DFT results

When HgPPt5 (P4/mmm, #123) ((001)-plane biaxial strain: +2.4%) is calculated with optB88-vdW, the DOS within ~0.2 eV of EF is 0.581 states/eV per atom.
We ran MACE-MPA-0+D3(BJ) (machine-learned potential) on I4MgZn (P2/m, #10) (remark: without LO-TO splitting) and found that its highest phonon wavenumber at q = 0 (without LO–TO splitting) is 243 1/cm.
When AgTi2 (P63/mmc, #194) is calculated with DFT (PBE), the magnetic moment per atom is 0.58 μ_B/atom.
When Ag5CdSn2 (Pmm2) is calculated with DFT (PBEsol), the V/N is 18.8 Å³/atom.
We ran PW91 on MoReS4 (P-6m2, #187) (remark: doubtful: it includes the strain energy of another functional's geometry) and found that its formation enthalpy is -0.65 eV atom⁻¹.
When SnPb2S3 (Immm) (+3% biaxial strain in the (001) plane) is calculated with DFT (PBE), the E(ε) − E(0) is 14.39 meV per atom and the mean in-plane normal stress in the tension-positive convention is 2.760 GPa.
We ran DFT (PBE) on NTi (P63/mmc, #194) (in the unit cell of HfN) and found that its computed band-gap energy is 0.00 eV. In experiments on unstrained NTi (rock-salt (B1), Fm-3m), the band gap is 0 eV (a metal, no gap).
When HfMnO6Sr2 (P4/mmm, #123) (initial symmetry P4/mmm) is calculated with DFT (PBEsol) (remark: not the ground state), the V/N is 12.5 Å³/atom.
When CsO6Te2 (Fd-3m, #227) is calculated with r2SCAN meta-GGA, the V/N is 15.8 Å³/atom. Experimentally, it has a volume of 15.27 Å³/atom (233 K, diffraction).
We ran PET-OMat-S (machine-learned potential) on Pt2Co2SiSn3 (Pm) and found that its V/N is 17.7 Å³/atom.
We ran PBE+U on CsF6NiRb2 (R-3, #148) and found that its magnetic moment per atom is 0.30 μ_B/atom.
We ran PBE+U on Ag4F7Fe (F-43m, #216) and found that its formation enthalpy is -1.67 eV atom⁻¹.
When CoHf2NiSi2 (R3m, #160) (-0.5% uniaxial strain parallel to [0001]) is calculated with DFT (PBEsol), the DOS within ~0.2 eV of EF is 1.244 states/eV per atom, the spin polarization P close to the Fermi level is -16.92 %, the largest local magnetic moment (spin contribution) is 0.269 μB, the E(ε) − E(0) is 0.215 meV per atom and the uniaxial stress (+ tensile, − compressive) is -0.729 GPa.
We ran PET-MAD-S 1.6 (machine-learned potential) on CuPbPt2 (Fm-3m, #225) and found that its softest optical mode frequency at q = 0 (negative if unstable) is 58.06 1/cm.
When CoCu2Ni (P4mm, #99) is calculated with DFT (PBEsol), the DOS within ~0.2 eV of EF is 0.711 states/eV per atom, the average electron speed at the Fermi level is 3.381 10⁵ m/s, the spin polarization P close to the Fermi level is -53.59 %, the largest local magnetic moment (spin contribution) is 1.596 μB, the direction-averaged Drude plasma frequency is 5.860 eV and the free-carrier plasma energy in the ab plane is 5.982 eV.
When N2ScTi (P-3m1, #164) is calculated with r2SCAN meta-GGA (remark: doubtful: it includes the strain energy of another functional's geometry), the energy relative to the ordered P3m1 structure is 10.63 meV per atom.